Within BEEF-vdW, hexagonal TiHfCSb [P63mc, hexagonal] is found to have an E_form of -0.70 eV atom⁻¹.
Within PBEsol, rhombohedral SnLa2MgO6 [R-3, rhombohedral] (+1.6% uniaxial strain along [0001]) is found to have a calculated band gap of 4.16 eV.
orthorhombic Mo5Ti [Cmmm, orthorhombic] (on the lattice of VMo5) was studied in HSE06, where its softest optical mode frequency at q = 0 (negative if unstable) equals 206.4 cm-1.
trigonal Al3CuTi [P3m1, trigonal] was studied in PBEsol (remark: without LO-TO splitting), where its maximum zone-center phonon frequency (no LO-TO splitting) equals 368 cm-1.
Within HSE06, Ti10CdIn [C2/m] (-3% uniaxial strain along [100]) (remark: without LO-TO splitting) is found to have a maximum zone-center phonon frequency (no LO-TO splitting) of 287 cm-1.
Within optB88-vdW, orthorhombic In3Sc2N5 [Imm2, orthorhombic] (remark: doubtful: it includes the strain energy of another functional's geometry) is found to have an E_form of -0.75 eV atom⁻¹.
Within HISS, tetragonal Cs2GeCl5Br [I4mm, tetragonal] (+1.6% uniaxial strain along [110]) is found to have a softest optical mode frequency at q = 0 (negative if unstable) of 40.12 cm-1.
Within r2SCAN, rhombohedral ZnGaAlO4 [R3m, rhombohedral] is found to have an ε_s of 13.2.
Cd4Hg2Se2TeS3 [C2] (at 6 GPa) was studied in r2SCAN, where its calculated band gap equals 0.79 eV.
Ag3Al [Imm2] was studied in WC, where its calculated band gap equals 0.00 eV.
Within mBEEF, cubic Ba3GeS5 [P-43m, cubic] is found to have an E_form of -1.79 eV atom⁻¹.
hexagonal KGaO2 (potassium metagallate) [P63/mmc, hexagonal] was studied in r2SCAN, where its ε_s equals 11.0.
Within r2SCAN, YAlSi [P4/nmm] is found to have a room-temperature resistivity of 41.6 μΩ·cm.
rhombohedral BaSe (barium selenide) [R3m, rhombohedral] was studied in PBEsol, where its V/N equals 35.2 A^3/atom. In the lab, BaSe (Fm-3m) shows a volume of 35.94 Å³/atom (diffraction).
Within SG4, tetragonal WAu2S4 [I-42m, tetragonal] is found to have a calculated band gap of 0.67 eV.
Within r2SCAN, tetragonal Sn3Ge2C [I-4m2, tetragonal] (+1% uniaxial strain along [001]) is found to have a ⟨ε_⊥⟩ of -0.299 %.